Simulation summary

crystal & space group & case & method & remark & result & experiment \\
\hline
Be2YN2Cl & P-6m2 & +1.6% biaxial strain in the (0001) plane & GLLB-SC & - & mean electron effective mass 1.21 m_e & - \\
Sc3AlN4 & Pm-3m & - & DFT-LDA & - & lowest optical phonon at the zone centre (negative if imaginary) 75.05 cm⁻¹ & - \\
cubic SrTiO3 & Pm-3m & on the lattice of BaTiO3 & GW (G0W0@LDA) & - & calculated band gap 3.11 eV & unstrained SrTiO3 (Pm-3m): band gap = 3.2 eV (powder, photoelectrochemical photocurrent spectrum) \\
Si2GeO6 & C222 & -2% biaxial strain in the (001) plane & DFT (r2SCAN) & doubtful & hole mass (harmonic mean over directions) 2.432 m_e & - \\
Li2CuTeS3I & Cm & - & DFT (PBE) & without LO-TO splitting & highest zone-center phonon frequency 363 cm-1 & - \\
Cd3Sc2SiO8 & Cm & - & DFT (r2SCAN) & doubtful & hole mass (harmonic mean over directions) 3.115 m_e & - \\
Mg2Zn3O5 & R3m & - & DFT (PBE) & - & volume 12.3 Å³/atom & - \\
Ti5Nb2N7 & C2/m & C2/m order with 48% unlike pairs & DFT-LDA & - & formation energy -2.20 eV/atom & - \\
A15 Nb3Pt & Pm-3n & at 6 GPa & WC & - & calculated band gap 0.00 eV & Nb3Pt (A15, Pm-3n) at ambient pressure: band gap = 0 eV (a metal, no gap) \\
FeGaO2I2 & - & two-dimensional (2D) nanosheet & PBE+U & - & net magnetic moment 0.00 μB/atom & - \\
Na5FeO4 & Pmmn & - & DFT (r2SCAN) & - & net magnetic moment 0.50 μB/atom & - \\
rock-salt NdSe & Fm-3m & - & hybrid DFT (HSE06) & - & largest spin moment on one atom 2.966 μB & ordered moment = 1.57 μB (cubic, for Nd, 4.2 K) \\
MnCoPt3Ni3 & P-4m2 & - & DFT (PBE) & - & net magnetic moment 1.13 μB/atom & - \\
B2 AlRh & Pm-3m & on the lattice of MnRh & DFT (PBE) & - & Poisson's ratio (Hill average) 0.294; longitudinal speed of sound in a polycrystal 5.986 km/s; transverse speed of sound in a polycrystal 3.233 km/s; elastic Debye temperature 446.2 K & - \\
InGaAl2N4 & Pm & - & DFT (r2SCAN) & - & volume 11.9 Å³/atom & - \\
PtNi3Ge2Si2 & Pm & +1% uniaxial strain along [010] & DFT (r2SCAN) & - & calculated band gap 0.00 eV & - \\